{"formula": "chalcopyrite MgSiAs2", "sg": "I-42d", "case": "(110) surface, 10.5 Å film", "xc": "HSEsol", "EA [eV]": 4.15}
{"formula": "B2PAs", "sg": "P-4m2", "case": "neutral H interstitial, 32-atom cell", "xc": "PBEsol", "net spin magnetization integrated over the cell [Bohr magnetons]": 0.926, "largest single-site spin moment (m_max) [Bohr magnetons]": 0.168}
{"formula": "Pd2AuSn2(11-20) surface", "sg": "P3m1, #156", "case": "6.7-Å-thick slab", "xc": "PBEsol", "WF [eV]": 4.55}
{"formula": "Ta2Nb3WC6", "sg": "C2/m, #12", "xc": "r2SCAN", "electronic density of states near the Fermi level (within about 0.4 eV) [states/eV per atom]": 0.349}
{"formula": "Ni2Ga3", "sg": "P-3m1", "case": "(0001) surface, 9.9 Å film", "xc": "PET-OMat-S (machine-learned potential)", "surface energy per unit area [J m⁻²]": 1.36}
{"formula": "monoclinic lanthanum tantalate(0 0 1) surface", "case": "7.6-Å-thick slab", "xc": "SevenNet-0 (machine-learned potential)", "surface energy per unit area [J m⁻²]": 0.77}
{"formula": "MgZn2O3(0 1 0) surface", "sg": "Imm2, #44", "case": "4.8-Å-thick slab", "xc": "HSE06@PBE", "calculated band gap [eV]": 3.56, "measured": "MgZn2O3 (alloy, P63mc): band gap 3.99 eV (film, optical transmission)"}
{"formula": "Mg2Zn5O7", "sg": "R3m, #160", "xc": "r²SCAN+D4", "calculated largest E_g near the Fermi energy [eV]": 1.543, "calculated electronic gap between occupied and empty levels [eV]": 1.543}